| Formula | Symmetry | System | Theory | Remark | Mean atomic volume [A^3/atom] | experiment |
|---|---|---|---|---|---|---|
| Ti₃Pt₃GeSi₂ | No. 44 | - | PET-OMat-S (machine-learned potential) | - | 17 | - |
| Cd₂ZnO₃ | No. 9 | external pressure of 2.5 GPa | r2SCAN+D4 | - | 14 | - |
| K₃AgBr₃I | No. 8 | - | optB88-vdW | - | 34 | - |
| LiZn₂GaS₄ | No. 121 | external pressure of 5 GPa | r2SCAN+D4 | - | 18 | - |
| Au₂SiSe₃ | No. 9 | - | PBEsol | - | 23 | - |
| Gd₃GaO | No. 221 | - | HSE12s | not the ground state | 22 | - |
| hexagonal LiZnSb | P63mc | - | PET-OMat-S (machine-learned potential) | - | 21 | - |
| NaGaH₄ | No. 216 | - | r2SCAN | - | 14 | NaGaH4 (Cmcm): volume = 13.32 Å³/atom (diffraction) |
| SrAlO₃ | No. 221 | - | PET-OMat-S (machine-learned potential) | - | 11 | - |
| rock-salt ScP | Fm-3m | - | TM | - | 18 | volume = 18.74 Å³/atom (diffraction) |
| Ba2Rh2Zn | Immm | - | PET-OMat-S (machine-learned potential) | - | 26 | - |
| BaNi₂Sn₂O₇ | No. 139 | - | LDA | not the ground state; doubtful | 12 | - |
| MnCo | No. 51 | external pressure of 2 GPa | MEAM (force field) | - | 11 | - |
| TaNiCoCu₃ | No. 160 | - | r2SCAN | - | 12 | - |
| Nb3Au2 | I4/mmm | - | HSE06 | - | 18 | volume = 17.34 Å³/atom (diffraction) |
| V₃GaO₆ | No. 146 | - | MACE-MPA-0 (machine-learned potential) | - | 10 | - |
| RhNi₂Sn | No. 123 | - | r2SCAN | - | 14 | - |
| InGa2N2As | Imm2 | -0.75% biaxial strain in the (001) plane | MS-PBEl | - | 16 | - |
| ZrMoN | No. 31 | - | PET-OMAD-S (machine-learned potential) | - | 13 | - |
| ordered AgGa₁.₅Al₁.₅ | No. 155 | - | HSE06 | - | 17 | - |
| Ba₂Ag₂O₃ | No. 12 | - | PBEsol | - | 22 | - |
| TiSi₄TaC₆ | No. 156 | - | N12 | - | 11 | - |
| HfTaGe | I4/mmm | - | r2SCAN | - | 18 | - |
| MgS2O6 | R3 | - | rVV10 | - | 14 | - |